Formula	Space group	Case	Method	Result	experimental value
MgY3Pd2CuAl2	Amm2	(110) surface plane, 7.5 Å slab	r2SCAN meta-GGA	surface energy 1.43 J/m2	-
InS	Pnnm	-	r2SCAN meta-GGA	lattice constant a 4.693 Å; lattice constant b 10.67 Å; lattice constant c 3.963 Å	a = 4.451, b = 10.65, c = 3.946 Å (orthorhombic, single crystal, 275 K, single-crystal X-ray diffraction, on the paper's own axes)
VMn5Ga4	P4/mmm	-	PET-OMat-S (machine-learned potential)	bulk modulus 98 GPa	-
Mg2AgGaS4	I-42m	Cl substituting for S, 1 in 16	r2SCAN meta-GGA	lattice constant a 5.723 Å; lattice constant c 10.96 Å; mean distance from the doped site to its 4 nearest neighbours 2.683 Å; change in volume per atom 1.724 %	-